Computed values

With HSE06 hybrid DFT, we obtain for Pb2SiO4 (I4/mmm) a mean electron mass of 0.33 electron masses.

With HSEsol, we obtain for 2H-CuAlO2 (P63/mmc) (+1.6% biaxial strain in the (10-10) plane) a volume of 10.0 Å³ per atom. Measurements on unstrained CuAlO2 (P63/mmc) find a volume of 9.99 Å³/atom (diffraction).

With PBEsol on HSE06 bands + SOC, we obtain for ScGaAl$_{2}$N$_{4}$ (Pm) (under an applied pressure of 4 GPa) an electron mobility at 300 K (mean over directions) of 496.6 cm²/(V s).

Calculations on HfPd2 (Fddd) with r2SCAN meta-GGA yield a density of 12.97 g/cm³, a mean distance to the nearest neighbour of 2.762 Å, a lattice constant a of 5.012 Å, a lattice constant b of 8.469 Å, a lattice constant c of 9.440 Å and a mean distance from the Hf site to its 10 nearest neighbours of 2.820 Å.

With r2SCAN meta-GGA, we obtain for monoclinic Br4LiNaSr (No. 8) (at a pressure of 1 GPa) a volume of 29.6 Å³ per atom.

Calculations on Y$_{2}$NiCuC (P4/mmm) with r²SCAN+rVV10 yield a volume of 17.5 Å³ per atom.

Calculations on Sc$_{3}$TiZn$_{4}$ (P4/mmm) with r2SCAN meta-GGA yield a resistivity at 300 K of 43.6 μΩ cm.

Calculations on GaBAs$_{2}$ (P-4m2) (under an applied pressure of 6 GPa) with DFT (PBEsol) yield a lowest optical phonon at the zone centre (negative if imaginary) of 99.87 cm⁻¹, a mean lattice thermal conductivity at 300 K of 60.24 W/(m K), a lattice thermal conductivity across the c axis at 300 K of 64.90 W/(m K) and a mean lattice thermal conductivity at 300 K with a single isotope of each element of 63.05 W/(m K).

With DFT (PBEsol), we obtain for LaZn2InGe (Imm2) a volume of 20.6 Å³ per atom.

Calculations on Cs$_{2}$CaI$_{4}$ (I4/mmm) ((001) in-plane biaxial strain of +0.8%) with DD-r²SCANH yield a theoretical smallest direct gap of 6.435 eV.

Calculations on Fe3CoB2 (Fmm2) with DFT (PBEsol) (remark: without LO-TO splitting) yield a top optical phonon of 581 cm⁻¹.

With DFT (PBEsol), we obtain for MgCdSnSeS$_{2}$ (Cm) (remark: doubtful) a static permittivity of 50.6.

With GFN1-xTB (tight binding), we obtain for InB$_{4}$NAs$_{4}$ (R3m) a volume of 13.4 Å³ per atom.

With r²SCAN+rVV10, we obtain for CrCuTe$_{4}$ (P2/m) (+3% biaxial strain parallel to (100), zero out-of-plane strain) a net moment of 0.49 μB per atom.

Calculations on AgBSiO$_{4}$ (I-4) with MACE-MPA-0 (machine-learned potential) yield a bulk modulus of 120 GPa.

Calculations on RuPt$_{2}$CuAl$_{2}$ (P-4m2) with r2SCAN meta-GGA yield a resistivity times mean free path, ρλ (along c) of 37.32 10⁻¹⁶ Ω m².